AgAl2S3I (Cm) by LDA => electron effective mass m* 0.25 m_e
ScAgV2O7 (scandium silver vanadium oxide) (C2) by PET-OMat-S (machine-learned potential) => frequency of the lowest Γ-point optical mode (negative values denote imaginary frequencies) 31.80 cm-1
RaSr2Pb6As6 (P-31m) by PET-MAD-S 1.6 (machine-learned potential) => second-order elastic constant C44 16.73 GPa, Voigt-Reuss-Hill Poisson ratio ν_VRH 0.401, aggregate compressional wave velocity VP 2.495 km s⁻¹, transverse elastic wave velocity in the polycrystal 1.014 km s⁻¹, elastic Debye temperature θD 107.7 K
SrHfPb2O6 (F-43m) by HSE => V/N 14.5 Å³ per atom
La-Ni compound LaNi (Cmcm) by r2SCAN+rVV10 => D(E) averaged from about 0.2 eV below to about 0.2 eV above EF 0.805 states/eV per atom, mean Fermi velocity ⟨vF⟩ 4.109 10⁵ m/s
CdSiO3 (P21/c), -1% uniaxial strain along [010] by HSEsol => calculated smallest direct gap 4.337 eV; vs observed: unstrained CdSiO3 (P21/c): band gap 5.1 eV (powder, 10 K, synchrotron UV-VUV luminescence excitation edge)
Co2NiSi2 (cobalt nickel silicide) (R3m) by HSE => D(E) averaged from about 0.2 eV below to about 0.2 eV above EF 0.336 states/eV per atom
VTe2 (vanadium telluride) (R3m), at 0.5 GPa by HSE06+D3(BJ) => calculated Eg 0.00 eV